DFT results

1. rhombohedral Zn₄Mg₃O₇ (space group R3, rhombohedral), neutral V_{O} (site 3 of 3), 28-atom simulation cell, with respect to the elemental phases: DFT-HSE06 (remark: doubtful: it includes the strain energy of another functional's geometry) formation energy 5.01 eV
2. tetragonal IrCs₂ClBr₅ (space group I4mm, tetragonal), (100) surface plane, 7.4-Å-thick slab: DFT (LDA) magnetic moment 0.11 μB/atom
3. Ga4Al2N3P3 (space group P2), Zn substituting for Al (site 1 of 2), 1 in 8: DFT-PBEsol lattice constant a 4.935 Å, lattice constant b 4.999 Å, lattice constant c 7.822 Å, mean distance from the doped site to its 2 nearest neighbours 2.075 Å, change in volume per atom -0.101 %
4. Sr3GeO (space group Pnma), Cl substituting for O, 1 in 8: DFT-HSE06 (remark: doubtful: it includes the strain energy of another functional's geometry) substitution energy 3.33 eV
5. monoclinic CaH₄O₂Cl₂ (space group C2/m, monoclinic): HSE06+BSE median energy of the optical transitions 8.558 eV
6. monoclinic ZnCdMg₂O₄ (space group Cm, monoclinic), (010) surface plane, 6.7-Å-thick slab: DFT-HSE06 mean distance to the nearest neighbour 1.937 Å, distance between the film's outermost nuclei 5.294 Å, shortest distance between two atoms 1.875 Å
7. YSc2Cu, (110) film, about 8 Å thick (on the ordered crystal's own axes): DFT-HSE06 computed band gap 0.00 eV
8. tetragonal InZn₂Y₂ (space group P4/mbm, tetragonal), Sc_{Y}, site fraction 1/12: r2SCAN+D3(BJ) substitution energy 0.26 eV
9. orthorhombic Y₃GeC (space group Cmcm, orthorhombic), (100) surface plane, 5.5-Å-thick slab: DFT-r2SCAN density of states within about 0.4 eV of the Fermi level 0.636 states/eV per atom
10. tetragonal Al₃CuCo₂ (space group P4/mmm, tetragonal): DFT-HSE06 density of states within about 0.4 eV of the Fermi level 0.236 states/eV per atom
11. tetragonal AuZr₂Ge₂ (space group P4/mbm, tetragonal), (100) surface plane, 3.4-Å-thick slab: DFT (LDA) surface energy 1.73 J/m2
12. orthorhombic Al₃NiRh₂TiHf₂ (space group Amm2, orthorhombic), neutral Al_{Rh}, 27-atom simulation cell: mBEEF density of states within about 0.4 eV of the Fermi level 0.423 states/eV per atom
13. monoclinic CuAg₄ (space group C2/m, monoclinic): DFT-HSE06 density of states within about 0.4 eV of the Fermi level 0.233 states/eV per atom
14. cubic Mg₃Ba (space group Fm3̄m, cubic): r2SCAN+SOC (remark: doubtful) mean Fermi velocity 3.249 10⁵ m/s
15. CsCl-type ruthenium monosilicide (space group Pm3̄m, cubic): DFT-r2SCAN lattice constant a 2.914 Å [experiment: a = 2.9 Å (α, CsCl type)]
16. orthorhombic Cu₂LiCsBr₄ (space group I222, orthorhombic), (010) surface plane, 12.5-Å-thick slab: PET-OMat-S+D3(BJ) (machine-learned potential) surface energy 0.18 J/m2
17. LaMn4Se8 (space group R-3m), neutral Se vacancy (site 1 of 2), 26-atom cell: DFT-HSE06 net spin moment of the cell 32 μB, largest spin moment on one atom 4.027 μB
18. trigonal TaZrSeTe₃ (space group P3m1, trigonal), neutral Te_{Se}, 24-atom simulation cell: HSE06+D3(BJ) density of states within about 0.4 eV of the Fermi level 0.356 states/eV per atom
19. 1T-silicon ditelluride: DFT-HSE06 density of states within about 0.4 eV of the Fermi level 0.292 states/eV per atom
20. monoclinic W₈Ta₂Ti (space group C2/m, monoclinic), (001) surface plane, 13.7-Å-thick slab: DFT-r2SCAN computed band gap 0.00 eV
21. orthorhombic calcium titanate (space group Pnma, orthorhombic): DFT-HSE06 volume 11.1 Å³/atom [experiment: volume = 11.18 Å³/atom (diffraction)]
22. monoclinic AuSrSbTe₃ (space group P2₁/m, monoclinic), (010) surface plane, 11.0-Å-thick slab: DFT-HSE06 computed band gap 1.25 eV
23. zircon scandium vanadate, (110) surface plane, 4.8-Å-thick slab: HISS electron affinity 4.40 eV
24. monoclinic Ga₂Te₅ (digallium pentatelluride) (space group C2/m, monoclinic): HSE06+D3(BJ) volume 29.4 Å³/atom
25. monoclinic Cd₅ZnS₅Se (space group P2, monoclinic): Stillinger-Weber (force field) shear modulus (Hill average) 37.69 GPa, Young's modulus (Hill average) 94.10 GPa, highest zone-centre vibration of the computed cell 416.0 cm⁻¹, energy of mixing from Zn6S5Se and Cd6S5Se in the C222 structure 8.727 meV/atom, Poisson's ratio (Hill average) 0.248, longitudinal speed of sound in a polycrystal 4.786 km/s
26. tetragonal Cu₂AuMg (space group I4/mmm, tetragonal): HSEsol+SOC computed band gap 0.00 eV
27. hexagonal PdNiPt₈La₂ (space group P6̄m2, hexagonal): DFT-PBEsol volume 17.8 Å³/atom
28. hexagonal Al₂AuAgO₄ (space group P6̄m2, hexagonal): DFT-r2SCAN lattice constant a 2.890 Å, lattice constant c 12.24 Å, density 7.931 g/cm³, mean distance to the nearest neighbour 1.967 Å, shortest distance between two atoms 1.916 Å
29. hexagonal In₃AuPd₅ (space group P6₃/mcm, hexagonal): DFT-PBEsol density of states within about 0.4 eV of the Fermi level 0.355 states/eV per atom
30. tetragonal In₂YBa (space group P4/mmm, tetragonal), (110) surface plane, 5.5-Å-thick slab: DFT-r2SCAN density of states within about 0.2 eV of the Fermi level 0.802 states/eV per atom
31. trigonal Cu₂AgCo₃ (space group P3m1, trigonal), (112̄0) surface plane, 7.7-Å-thick slab: optPBE-vdW (remark: doubtful: the cells may differ in a second way, such as a distortion that only some of them made, so their differences needn't come from the stated change) work function 4.47 eV
32. BaSr2Zn (space group C2/m), neutral O interstitial, 32-atom cell, from the pure elements: DFT-PBEsol formation energy -5.07 eV